Calculations on rock-salt MgS ([001]–[110] shear strain: +1.8%) with r²SCAN (remark: without LO-TO splitting) yield a highest zone-center phonon frequency of 237 cm-1. Experimentally, unstrained MgS (Fm-3m) has a highest zone-centre phonon of 240 cm⁻¹ (infrared spectroscopy).
Calculations on 3R-WSe2 with HSEsol yield a calculated band gap of 1.46 eV. In experiments on WSe2 (P63/mmc), the band gap is 1.25 eV (an indirect gap, at an unstated temperature).